DFT results

| crystal | symmetry | case | method | remark | electron band mass [m0] | lab value |
|---|---|---|---|---|---|---|
| GaAl6NAs6 | Cm | +1.2% uniaxial strain along [100] | DFT-r2SCAN | - | 0.17 | - |
| ordered Mg0.5Zn0.5S | Pmc21 | -1.2% uniaxial strain along [010] | PBEsol+D3(BJ) | - | 0.21 | - |
| Rb2CaPbBr6 | Fm-3m | on the lattice of Cs2CaPbBr6 | DFT-HSE06 | - | 0.44 | - |
| Ge2H6O2S | Cmcm | -2.25% uniaxial strain along [010] | rVV10 | - | 0.76 | - |
| C2H3P | Cmc21 | - | vdW-DF-cx | - | 1.34 | - |
| ordered Mg0.5Zn0.5PbTe2 | I-4 | - | DFT-PBEsol | - | 0.43 | - |
| C10H8N2 | P21/c | - | rVV10 | - | 4.79 | - |
| lead-tin yellow type I (Pb2SnO4) | I4/mmm | at 3 GPa | DFT-PBEsol | - | 0.40 | - |
| Ca2Zn3S3Te2 | R3m | - | DFT-PBEsol | - | 0.20 | - |
| ordered Cs0.5Rb0.5CuH2 | F-43m | - | DFT-HSE06 | - | 0.27 | - |
| Hf2SnSe6 | C2/m | - | rev-vdW-DF2 | doubtful: the gap is so narrow that the bands may be inverted | 0.70 | - |
| AuInGeSe2S2 | C2 | +1.6% uniaxial strain along [100] | DFT-r2SCAN | - | 0.16 | - |
| 3R-molybdenum diselenide | - | +2% uniaxial strain along [0001], other dimensions held | HLE17 | doubtful: the k-points may have missed a band edge, or a crossing of bands | 0.99 | MoSe2 (1H monolayer, P63/mmc): electron mass 0.8 m_e (monolayer, temperature dependence of Shubnikov-de Haas oscillation amplitude) |
| RbZn2I5 | C2 | - | TASK | - | 0.85 | - |
| C22H8S6 | P-1 | at 1 GPa | PBEsol+D3(BJ) | doubtful | 7.07 | - |
| K2InScI6 | R3 | - | DFT-HSE06 | - | 0.89 | - |
| Na2AlH5 | P4/mmm | +3.6% biaxial strain in the (110) plane | DFT-r2SCAN | - | 0.45 | - |
| LuAlH6 | R-3m | at 4 GPa | DFT (LDA) | - | 0.26 | - |
| Ge2H12B2N2 | P21/c | at 2 GPa | LAK | - | 0.60 | - |
| PbZrP2O8 | C2/m | on the lattice of BaZrP2O8 | DFT-r2SCAN | doubtful | 1.38 | - |
| Be4CdSe5 | P3m1 | - | DFT-PBEsol | - | 0.36 | - |
| coesite (silicon dioxide) | - | +1.6% biaxial strain in the (010) plane | DFT-r2SCAN | - | 0.47 | SiO2 (amorphous): electron mass 0.5 m_e (film, tunnelling effective mass, thermally grown thin oxide, Fowler-Nordheim tunnelling) |
| CdZnAsH | R-3m | - | DFT-r2SCAN | - | 0.21 | - |
| carbon dioxide (CO2) | P42/mnm | at 4 GPa | HSE06+D3 | doubtful: two programs disagree under rVV10 | 0.81 | - |
| bismuth(III) telluride (Bi2Te3) | P-3m1 | +1% biaxial strain in the (0001) plane | GLLB-SC | - | 0.14 | unstrained Bi2Te3 (tetradymite, R-3m): electron mass 0.58 m_e (density-of-states) |
| C5H5Cl3Ti | P21/m | at 1.5 GPa | DFT (LDA) | doubtful: the cell may not be fully relaxed | 3.31 | - |
| ordered Hg0.2Zn0.8S0.4Te0.6 | Cm | -0.75% biaxial strain in the (001) plane | DFT-r2SCAN | - | 0.12 | - |
| CaSe2 | Pna21 | - | DFT-PBEsol | - | 0.43 | - |
| C6H8Cl2N2Pd | P2/c | +2% biaxial strain in the (010) plane | rVV10 | - | 1.69 | - |
| half-Heusler TiPtGe | - | - | DFT-PBEsol | - | 0.54 | - |
| CuCd2GaS4 | Pmn21 | - | DFT (LDA) | - | 0.11 | - |
| C4H8N2O4 | C2/m | - | DFT (LDA) | doubtful | 1.78 | - |